Task: estimate the DFT (PBEsol) result for wolframite-type NiMoO4 (P2/c) (-1% biaxial strain in the (001) plane).
Answer: net moment 0.33 μB/atom

Q: What does PBEsol+U+SOC give for CeY2In3 (No. 123)?
A: The net moment is 0.13 μB/atom.

Task: estimate the DFT (r2SCAN) result for K3NiO2 (No. 136) (under biaxial strain of -3% in the (110) plane, other dimensions fixed).
Answer: net moment 0.17 μB/atom

Task: estimate the DFT (PBEsol) result for Pt2CoAl4 (No. 123).
Answer: net moment 0.16 μB/atom

Q: What does r2SCAN+rVV10 give for V2O5 (No. 139) (in the unit cell of Nb2O5)?
A: The net moment is 0.00 μB/atom.

Task: estimate the DFT (r2SCAN) result for Ca2Ti2As2OCl2 (No. 139).
Answer: net moment 0.15 μB/atom

Q: What does DFT-LDA give for Co2PdPtNi8 (No. 12)?
A: The net moment is 0.76 μB/atom.

Q: What does DFT (r2SCAN) give for ScBi2FeO6 (No. 148)?
A: The net moment is 0.50 μB/atom.

Q: What does DFT (PBEsol) give for CrBO4 (No. 82)?
A: The net moment is 0.17 μB/atom.

Q: What does DFT (r2SCAN) give for Co4NiPt4Cu (No. 8)?
A: The net moment is 1.00 μB/atom.

Task: estimate the SCAN+rVV10 result for L10 NiFe (P4/mmm).
Answer: net moment 1.74 μB/atom
In the lab, NiFe (alloy, Fm-3m) shows a saturation moment per atom of 1.64 μB (magnetic induction).

Task: estimate the vdW-DF-cx result for Co2Ag3Al3 (No. 123) (at p = 10 GPa).
Answer: net moment 0.06 μB/atom